Computed values

Ga3AlAs3Sb [P3m1, no. 156] | PET-OMAD-S (machine-learned potential) | shear modulus (Hill average): 32.61 GPa | Young's modulus (Hill average): 82.68 GPa | elastic constant C11: 104.3 GPa | elastic constant C12: 41.25 GPa | elastic constant C13: 28.91 GPa | elastic constant C33: 127.6 GPa
α-cristobalite SiO2 [P41212], neutral O vacancy, 24-atom cell | DFT (PBEsol) | calculated widest gap near the Fermi level: 5.583 eV | calculated gap between filled and empty levels: 5.583 eV; vs experiment: undoped SiO2 (quartz, P3121): band gap = 9.0 eV (approximate)
Ba2OS [R-3m, no. 166] | PET-OMat-S+D3(BJ) (machine-learned potential) | volume: 26.5 Å³ per atom
CaGa3Si [I4mm] | DFT (PBE) | lattice constant a: 4.530 Å | lattice constant c: 10.10 Å | density: 4.444 g/cm³ | mean distance to the nearest neighbour: 2.690 Å | shortest distance between two atoms: 2.455 Å
Mg2GeSiO6 [R3, no. 146], neutral magnesium vacancy (site 1 of 2), 40-atom host supercell, chemical potentials taken from the elemental phases | DFT (PBEsol) | formation energy: 8.74 eV
AlCu(10-10) surface [R-3m, no. 166], 4.8 Å thick | EAM (force field) | surface energy: 1.35 J/m²
zirconia, (100) film, ~8 Å thick, outermost O replaced by S | DFT-LDA | electron affinity: 5.49 eV
CoNiCu(110) surface [Imm2, no. 44], 10.1 Å thick | revPBE | calculated band gap: 0.00 eV
ordered W0.5Mo0.5Te2 [P-6m2, no. 187] | DFT (PBEsol) | calculated widest gap near the Fermi level: 0.888 eV | calculated gap between filled and empty levels: 0.888 eV
FeCo3PdNi3 [P-4m2] | DFT (PBEsol) | density of states within about 0.4 eV of the Fermi level: 1.102 states/eV per atom | spin polarisation near the Fermi level: -60.01 % | largest spin moment on one atom: 2.608 μB
WSiC2 [R3m], (11-20) surface, 7.8 Å film | DFT (PBE) | surface energy: 1.91 J/m²
HfTiMo2C4 [C2/m, no. 12] | PET-OMAD-S (machine-learned potential) | lowest optical phonon at the zone centre (negative if imaginary): 124.4 cm⁻¹
Ga2TeSe [R3m], sheet, 3 layers | PBE+D3(BJ) | calculated smallest direct gap: 0.696 eV; vs experiment: GaTe0.5Se0.5 (alloy, monoclinic, C2/m): band gap = 1.8 eV (nanostructure, photoluminescence)
Li2ScAg2 [C2/m, no. 12], neutral scandium vacancy, calculated in a cell of 30 atoms | DFT (PBE) | density of states within about 0.4 eV of the Fermi level: 0.499 states/eV per atom
ordered Mg0.75Zn0.25O [C2/m, no. 12], neutral zinc vacancy, calculated in a cell of 32 atoms | DFT (PBEsol) | mean outward shift of the defect site's first shell of neighbours: 0.122 Å | largest shift of a host atom: 0.126 Å
IrCuAl4 [I422, no. 97], zinc-for-aluminum substitution, substituted fraction x = 1/16 | r2SCAN meta-GGA | density of states within about 0.4 eV of the Fermi level: 0.372 states/eV per atom
Si2CGe(11-20) surface [P3m1, no. 156], 5.1 Å thick | DFT (PBEsol) | mean distance to the nearest neighbour: 1.988 Å | distance between the film's outermost nuclei: 4.580 Å | shortest distance between two atoms: 1.791 Å
Sn3Si4Ge [R3] | SevenNet-0 (machine-learned potential) | transverse speed of sound in a polycrystal: 1.783 km/s | elastic Debye temperature: 207.4 K
Ta5NbC3N3 [Amm2] | PET-OMAD-S (machine-learned potential) | lowest optical phonon at the zone centre (negative if imaginary): 134.8 cm⁻¹
ordered Cs0.5K0.5Br, (11-20) film, ~7 Å thick, outermost Cs replaced by Tl | PBE0@PBE | calculated smallest direct gap: 5.120 eV
rock-salt RbF [Fm-3m], (001) surface, 14.4 Å film | DFT (PBEsol) | calculated smallest direct gap: 5.051 eV; vs experiment: bulk RbF (Fm-3m): band gap = 10.3 eV
K2AgBi [Cmcm, no. 63] | PET-OMat-S (machine-learned potential) | volume: 37.3 Å³ per atom; vs experiment: K2AgBi (C2221): volume = 35.01 Å³/atom (diffraction)
TiVCo2Si2(010) surface [P21/m, no. 11], 7.3 Å thick | WC | density of states within about 0.2 eV of the Fermi level: 1.179 states/eV per atom
GaScO3 [Cm, no. 8] | DFT (PBEsol) (remark: doubtful) | calculated band gap: 2.86 eV
Rb2Mg2Br3I3 [P-6m2] | BLYP+D3 | elastic constant C33: 49.01 GPa | elastic constant C44: 4.79 GPa | highest zone-centre vibration of the computed cell: 296.6 cm⁻¹ | Poisson's ratio (Hill average): 0.307 | longitudinal speed of sound in a polycrystal: 2.963 km/s | transverse speed of sound in a polycrystal: 1.563 km/s
MoVSeTe3 [P3m1, no. 156], bromine-for-tellurium substitution (site 1 of 3), substituted fraction x = 1/12 | DFT-LDA (remark: doubtful: it includes the strain energy of another functional's geometry) | substitution energy: -0.33 eV
Mg3ZnSi4N8 [P1, no. 1] | optB88-vdW (remark: doubtful: it includes the strain energy of another functional's geometry) | formation energy: -1.26 eV per atom
titanium monoselenide [Pnma, no. 62] | DFT (PBE) (remark: doubtful: it includes the strain energy of another functional's geometry) | formation energy: -1.09 eV per atom; vs experiment: TiSe (phase not stated): formation enthalpy = -222 kJ/mol (298.15 K, provisional value, uncertainty 42 kJ/mol, phase homogeneity range uncertain, calorimetry)
1T-tin diselenide [P-3m1, no. 164], sheet, layer number N = 1 | HSE06 hybrid DFT | calculated band gap: 1.42 eV; vs experiment: bulk SnSe2 (P-3m1): band gap = 1.03 eV
Sb2SeSTe [Pm, no. 6] | PBE+D3(BJ) | hole mass (harmonic mean over directions): 0.201 m_e | energy of mixing from Sb2Se2Te and Sb2S2Te in the R3m structure: 4.461 meV/atom
sodium iron arsenide [P4/nmm, no. 129], hafnium-for-sodium substitution, substituted fraction x = 1/8 | DFT (PBE) | substitution energy: -0.14 eV
PdAuSn8 [C222, no. 21] | PET-OMat-S (machine-learned potential) (remark: without LO-TO splitting) | highest zone-center phonon: 148 cm⁻¹